First-principles data

SevenNet-l3i5 (machine-learned potential) gives orthorhombic ordered Zr0.25Ti0.75Se2 (space group C222, #21) an average volume per atom of 23.3 A^3/atom.
PBEsol predicts that orthorhombic Cr2MoO9 (space group Cmmm, #65) has an average volume per atom of 13.3 A^3/atom.
r²SCAN predicts that cubic IrSi (space group Pm-3m, #221) has an average volume per atom of 13.3 A^3/atom. In experiments on IrSi (Pnma), the volume is 13.99 Å³/atom (diffraction).
r²SCAN predicts that tetragonal CuGaTe2 (space group P4/mmm, #123) has an average volume per atom of 22.7 A^3/atom.
PBE+D3(BJ) predicts that hexagonal TaTe2 (space group P63/mmc, #194) has an average volume per atom of 25.6 A^3/atom. When TaTe2 (C2/m) is measured, the volume is 26.32 Å³/atom (diffraction).
PET-OMat-S (machine-learned potential) gives trigonal PbZnSSe (space group P3m1, #156) (at 6 GPa) an average volume per atom of 25.6 A^3/atom.
PBE gives monoclinic GeSiN2O (space group Cm, #8) an average volume per atom of 13.2 A^3/atom.
PBEsol gives rhombohedral GeSi13 (space group R3m, #160) (+2.4% biaxial strain in the (0001) plane) an average volume per atom of 21.0 A^3/atom.
SevenNet-0 (machine-learned potential) gives cubic KPdIn (space group F-43m, #216) an average volume per atom of 28.0 A^3/atom.
PBE gives rhombohedral ordered Sc0.75Al0.25N (space group R-3m, #166) (-1.5% uniaxial strain along [11-20]) an average volume per atom of 10.7 A^3/atom.
CHGNet 0.3.0 (machine-learned potential) predicts that Ga2AsSb (space group Pmm2) (-2% biaxial strain in the (001) plane) has an average volume per atom of 26.4 A^3/atom.
PBEsol predicts that tetragonal YAgTe2 (space group P-421m, #113) (-2% uniaxial strain along [110]) has an average volume per atom of 27.9 A^3/atom.
PBE predicts that WC-type VN has an average volume per atom of 8.6 A^3/atom. In experiments on VN (Fm-3m), the volume is 8.82 Å³/atom (293 K, diffraction).
PBEsol predicts that AlLuO3 (space group P3m1) has an average volume per atom of 11.4 A^3/atom.
rev-vdW-DF2 predicts that 1T-ZrSe2 (space group P-3m1, #164) has an average volume per atom of 25.1 A^3/atom.
r²SCAN predicts that orthorhombic TaW (space group Cmmm, #65) (-4.5% uniaxial strain along [010]) has an average volume per atom of 16.7 A^3/atom.
CHGNet 0.3.0 (machine-learned potential) gives tetragonal ordered Ge0.5Si0.5O2 (space group P-421m, #113) (+1% biaxial strain in the (001) plane) an average volume per atom of 9.0 A^3/atom.
PBE predicts that tetragonal Ca2ZrSnO6 (space group I4/m, #87) has an average volume per atom of 13.2 A^3/atom.
SevenNet-l3i5 (machine-learned potential) gives monoclinic Mg2SiGeO6 (space group Cm, #8) an average volume per atom of 10.8 A^3/atom.
PBE+U gives monoclinic V2Cr2O3F9 (space group C2, #5) an average volume per atom of 12.9 A^3/atom.
WC gives Au an average volume per atom of 17.1 A^3/atom. When Au (Fm-3m) is measured, the volume is 16.88 Å³/atom (293 K, diffraction).
SevenNet-0 (machine-learned potential) gives rhombohedral FeSe (space group R-3m, #166) (remark: doubtful: it relaxed to a cell whose proportions differ from the given one's by over 8%) an average volume per atom of 15.0 A^3/atom. In experiments on FeSe (P4/nmm), the volume is 19.65 Å³/atom (293 K, diffraction).
r²SCAN predicts that monoclinic YSc2N3 (space group C2/m, #12) (+1% biaxial strain in the (001) plane) has an average volume per atom of 12.7 A^3/atom.
PBEsol gives orthorhombic MgCuP (space group Pnma, #62) (+1% biaxial strain in the (100) plane) an average volume per atom of 14.7 A^3/atom.